Computed values

Q: What does PBE give for PtPbCSn [P3m1]?
A: The volume per atom is 21.8 Å^3/atom.

Q: What does r²SCAN give for In2GaAl2P5 [R3m] (+2.4% uniaxial strain along [1-100])?
A: The unit-cell edge length a is 4.053 Å, the lattice constant c is 48.75 Å, the density is 3.708 g/cc, the ⟨d_NN⟩ is 2.401 Å, the shortest bond length from Al to its first coordination sphere is 2.357 Å and the longest Al–X distance (X = first-shell neighbor) is 2.446 Å.

Task: estimate the PET-MAD-S 1.6 (machine-learned potential) result for bct Sn [I4/mmm].
Answer: volume per atom 27.0 Å^3/atom
In the lab, it shows a volume of 29.51 Å³/atom (diffraction).

Q: What does PBEsol give for PtNi2 [Immm]?
A: The density of states within about 0.2 eV of the Fermi energy is 1.476 states/eV per atom, the mean Fermi speed is 2.682 10⁵ m/s, the electron spin polarization in an energy window around E_F is -68.58 %, the maximum spin magnetic moment on a single atom is 0.690 Bohr magnetons, the unscreened plasma energy averaged over polarisation directions is 6.305 eV and the mean ρ_0 × λ over crystal directions is 5.171 10⁻¹⁶ Ω m².

Task: estimate the PBE+D3(BJ) result for SbVCl4I4 [Pmmm].
Answer: magnetization M 0.09 μB/atom

Q: What does PBE give for In2BSb3 [Imm2] (uniaxial strain ∥ [001]: -1.2%)?
A: The density of states within about 0.2 eV of the Fermi energy is 0.069 states/eV per atom.

Task: estimate the PBE result for ordered In0.25Ga0.25Al0.5P [Pm].
Answer: volume per atom 22.1 Å^3/atom

Q: What does r2SCAN+rVV10 give for ordered Mg0.5Cd0.5PbO2 [I4mm] (+0.8% isotropic strain within the (001) plane)?
A: The unit-cell edge length a is 5.806 Å, the lattice constant c is 25.11 Å, the density is 7.240 g/cc, the ⟨d_NN⟩ is 2.184 Å, the shortest bond length from Pb to its first coordination sphere is 2.339 Å and the longest Pb–X distance (X = first-shell neighbor) is 2.353 Å.

Task: estimate the PBE result for ZrSi3O8 [P3].
Answer: ⟨ε_∞⟩ 2.300, n_∞ (orientational average) 1.516 and optical anisotropy Δn (n_e − n_o) 0.004

Q: What does PBEsol give for OsSnO [Pmn21] (remark: without LO-TO splitting)?
A: The maximum zone-center phonon frequency (no LO-TO splitting) is 566 cm^-1.

Task: estimate the MACE-MPA-0 (machine-learned potential) result for rhombohedral CdSnO3 ((0001) in-plane biaxial strain of -1.5%, no out-of-plane cell relaxation).
Answer: E_strain 6.997 meV atom⁻¹ and average in-plane stress (tensile positive) -5.722 GPa

Task: estimate the HSE06@PBE result for TaSbO5 [Cmcm] (under 4.5 GPa).
Answer: calculated minimum direct band gap 3.577 eV

Q: What does LDA give for CdHg5Te6 [C2]?
A: The Hill-averaged shear modulus G_H is 16.97 GPa, the VRH-averaged elastic modulus E is 43.87 GPa, the VRH Poisson's ratio is 0.292, the polycrystalline longitudinal sound velocity is 2.523 km s⁻¹ and the speed of sound (shear waves, polycrystal) is 1.367 km s⁻¹.

Task: estimate the PBE+D3(BJ) result for 3R-TaS2.
Answer: density of states within about 0.2 eV of the Fermi energy 0.729 states/eV per atom, mean Fermi speed 2.785 10⁵ m/s, Hill-averaged shear modulus G_H 35.47 GPa, VRH-averaged elastic modulus E 88.37 GPa, C11 205.6 GPa and C12 66.88 GPa

Task: estimate the MACE-MPA-0 (machine-learned potential) result for Pb2SSe [P4/mmm] (+2% uniaxial strain along [001], other dimensions held) (remark: without LO-TO splitting).
Answer: maximum zone-center phonon frequency (no LO-TO splitting) 81 cm^-1

Task: estimate the PET-OMat-S (machine-learned potential) result for PtCu3Sn4 [P2/m] ((010) in-plane biaxial strain of +2%, no out-of-plane cell relaxation).
Answer: E_strain 8.827 meV atom⁻¹ and average in-plane stress (tensile positive) 3.406 GPa